According to optB86b-vdW, AlFe7 (Fm-3m, #225) has a net magnetic moment of 1.94 μB per atom.
At the WC level, NiPt2CoW2 (P4mm, #99) shows a net magnetic moment of 0.34 μB per atom.
At the GGA-PBEsol level, Co3RbO6 (C2/m, #12) (-1% biaxial strain in the (010) plane) shows a net magnetic moment of 0.20 μB per atom.
According to WC, ordered FeIn0.5Ga1.5Se4 (C2, #5) (spins alternating (001) planes) has a net magnetic moment of 0.00 μB per atom.
At the GGA-PBEsol level, MnKRbF6 (F-43m, #216) (spins tetrahedral) shows a net magnetic moment of 0.00 μB per atom.
According to mBJ, NiK2Cl5 (I4mm, #107) has a net magnetic moment of 0.12 μB per atom.
At the GGA-PBEsol level, Co3Pd (P63/mmc, #194) (spins 120° order) shows a net magnetic moment of 0.00 μB per atom.
At the BEEF-vdW level, CoAl2Ru2 (R3m, #160) shows a net magnetic moment of 0.19 μB per atom.
At the GGA-PBEsol level, Rh3Cr (Pm-3m, #221) shows a net magnetic moment of 0.28 μB per atom.
At the LDA level, MnLaGe (P4/nmm, #129) (+2% uniaxial strain along [001], other dimensions held) shows a net magnetic moment of 0.53 μB per atom.
At the v2-sregTM level, triple perovskite Nb2CoBa3O9 shows a net magnetic moment of 0.20 μB per atom. When it is measured, the saturation moment per atom is 0.1 μB (powder, in a saturating field, 0.5 K, SQUID magnetometry).
According to HISS, Co6IrCu2Ru6 (Cm, #8) (+1.6% uniaxial strain along [001], other dimensions held) (remark: not the ground state) has a net magnetic moment of 1.48 μB per atom.
According to GGA-PBEsol, ordered CsEuP0.5As0.5 (P4mm, #99) (on the lattice of Cs2Ca2PAs) has a net magnetic moment of 2.33 μB per atom.
At the GGA-PBEsol level, NbCrCN (P4/mmm, #123) shows a net magnetic moment of 0.00 μB per atom.
According to HSE, In2AgMnTe4 (I-42m, #121) has a net magnetic moment of 0.53 μB per atom.
According to r2SCAN+SOC, FeHfBC (P4/nmm, #129) (+1.5% biaxial strain in the (001) plane) (remark: not the ground state) has a net magnetic moment of 0.33 μB per atom.
At the vdW-DF-cx+U level, FeNaCs2ClF5 (I4mm, #107) shows a net magnetic moment of 0.50 μB per atom.
According to r²SCAN, NiMn4C2As (P-6m2, #187) (+0.8% biaxial strain in the (11-20) plane) has a net magnetic moment of 1.41 μB per atom.
At the HSE06+D3(BJ) level, TaHfVS6 (R-3, #148) (R-3 order with 100% unlike pairs) shows a net magnetic moment of 0.22 μB per atom.
At the r2SCAN+rVV10 level, Mn2GeCl6 (C2/m, #12) (spins up-down-up-down) shows a net magnetic moment of 0.00 μB per atom.
According to r2SCAN+rVV10, FeGa3La4O12 (P-1, #2) has a net magnetic moment of 0.25 μB per atom.
According to r²SCAN, InCu4Mn (F-43m, #216) (spins up-up-down-down) has a net magnetic moment of 0.00 μB per atom.
At the GGA-PBE level, Sn4Ni2La5 (Pbam, #55) shows a net magnetic moment of 0.00 μB per atom.
At the BEEF-vdW level, Sn2PdCuS6 (Cm, #8) shows a net magnetic moment of 0.07 μB per atom.